How well do first-principles methods describe C4H5DyN2O7S (P21/c)?

Volume. Calculations give 10.11 Å³/atom with r2SCAN+rVV10. In the lab it is 10.40 Å³/atom (293 K, diffraction).